Computed values

spinel Co2MgO4 by Boltzmann equation in r²SCAN => max-to-min anisotropy ratio of the phonon thermal conductivity at 300 K from r²SCAN BTE calculations 1.00, lowest principal lattice thermal conductivity at 300 K from the phonon Boltzmann equation with r2SCAN force constants 64.22 W/(m K), r2SCAN average phonon linewidth-to-frequency ratio at 300 K 0.4 %, orientation-averaged phonon thermal conductivity at 300 K from r²SCAN Boltzmann transport calculations 64.22 W/(m K)
orthorhombic CoCrSi (space group Pnma, No. 62) by Boltzmann equation in r²SCAN (remark: without scattering by spins) => max-to-min anisotropy ratio of the phonon thermal conductivity at 300 K from r²SCAN BTE calculations 1.30, lowest principal lattice thermal conductivity at 300 K from the phonon Boltzmann equation with r2SCAN force constants 24.12 W/(m K), κl,avg at T = 300 K (r²SCAN) 28.7 W/(m K)
monoclinic Hf2Ce5O12 (space group C2/m, No. 12) by Boltzmann equation in r²SCAN (remark: without scattering by electrons or spins) => max-to-min anisotropy ratio of the phonon thermal conductivity at 300 K from r²SCAN BTE calculations 1.39, lowest principal lattice thermal conductivity at 300 K from the phonon Boltzmann equation with r2SCAN force constants 4.13 W/(m K), κl,avg at T = 300 K (r²SCAN) 4.69 W/(m K)
cubic ordered In0.875Al0.125As (space group F-43m, No. 216) by Boltzmann equation in r²SCAN+rVV10 => max-to-min anisotropy ratio of the phonon thermal conductivity at 300 K from r²SCAN BTE calculations 1.00, lowest principal lattice thermal conductivity at 300 K from the phonon Boltzmann equation with r2SCAN force constants 15.68 W/(m K), average phonon linewidth-to-frequency ratio at 300 K from the Boltzmann transport equation with r2SCAN 0.82 %, orientation-averaged phonon thermal conductivity at 300 K from r²SCAN Boltzmann transport calculations 15.68 W/(m K)
tetragonal ordered Mg0.4Cd0.6Se0.2S0.8 (space group I-4m2, No. 119) by Boltzmann equation in r²SCAN => max-to-min anisotropy ratio of the phonon thermal conductivity at 300 K from r²SCAN BTE calculations 1.65, lowest principal lattice thermal conductivity at 300 K from the phonon Boltzmann equation with r2SCAN force constants 5.21 W/(m K), r2SCAN average phonon linewidth-to-frequency ratio at 300 K 1.0 %, orientation-averaged phonon thermal conductivity at 300 K from r²SCAN Boltzmann transport calculations 7.47 W/(m K)
tetragonal AlMnSi (space group I4mm, No. 107) by Boltzmann equation in r²SCAN => max-to-min anisotropy ratio of the phonon thermal conductivity at 300 K from r²SCAN BTE calculations 1.16, lowest principal lattice thermal conductivity at 300 K from the phonon Boltzmann equation with r2SCAN force constants 32.18 W/(m K), r2SCAN average phonon linewidth-to-frequency ratio at 300 K 0.5 %, orientation-averaged phonon thermal conductivity at 300 K from r²SCAN Boltzmann transport calculations 35.64 W/(m K)
monoclinic Zn3Se2S (space group Cc, No. 9) by Boltzmann equation in r²SCAN => max-to-min anisotropy ratio of the phonon thermal conductivity at 300 K from r²SCAN BTE calculations 1.13, lowest principal lattice thermal conductivity at 300 K from the phonon Boltzmann equation with r2SCAN force constants 13.85 W/(m K), average phonon linewidth-to-frequency ratio at 300 K from the Boltzmann transport equation with r2SCAN 1.22 %, orientation-averaged phonon thermal conductivity at 300 K from r²SCAN Boltzmann transport calculations 14.68 W/(m K)
orthorhombic FeHoO3 (space group Pnma, No. 62) by Boltzmann equation in r²SCAN (remark: without scattering by spins) => max-to-min anisotropy ratio of the phonon thermal conductivity at 300 K from r²SCAN BTE calculations 1.08, lowest principal lattice thermal conductivity at 300 K from the phonon Boltzmann equation with r2SCAN force constants 4.70 W/(m K), κl,avg at T = 300 K (r²SCAN) 4.88 W/(m K)
monoclinic HgMg2Se3 (space group Cc, No. 9) by Boltzmann equation in r²SCAN+rVV10 => max-to-min anisotropy ratio of the phonon thermal conductivity at 300 K from r²SCAN BTE calculations 1.30, lowest principal lattice thermal conductivity at 300 K from the phonon Boltzmann equation with r2SCAN force constants 0.99 W/(m K), average phonon linewidth-to-frequency ratio at 300 K from the Boltzmann transport equation with r2SCAN 3.04 %, orientation-averaged phonon thermal conductivity at 300 K from r²SCAN Boltzmann transport calculations 1.13 W/(m K)
double perovskite RuLuSr2O6 by Boltzmann equation in r²SCAN (remark: without scattering by spins) => max-to-min anisotropy ratio of the phonon thermal conductivity at 300 K from r²SCAN BTE calculations 1.10, lowest principal lattice thermal conductivity at 300 K from the phonon Boltzmann equation with r2SCAN force constants 3.24 W/(m K), κl,avg at T = 300 K (r²SCAN) 3.37 W/(m K)
orthorhombic perovskite MnCaO3 by Boltzmann equation in r²SCAN (remark: without scattering by spins) => max-to-min anisotropy ratio of the phonon thermal conductivity at 300 K from r²SCAN BTE calculations 1.06, lowest principal lattice thermal conductivity at 300 K from the phonon Boltzmann equation with r2SCAN force constants 8.25 W/(m K), κl,avg at T = 300 K (r²SCAN) 8.53 W/(m K); vs experiment: thermal conductivity = 3.5 W/(m K) (polycrystal, 295 K)
Y6IrO12 (space group R-3) by Boltzmann equation in r²SCAN (remark: without scattering by spins) => max-to-min anisotropy ratio of the phonon thermal conductivity at 300 K from r²SCAN BTE calculations 1.28, lowest principal lattice thermal conductivity at 300 K from the phonon Boltzmann equation with r2SCAN force constants 5.01 W/(m K), κl,avg at T = 300 K (r²SCAN) 5.47 W/(m K)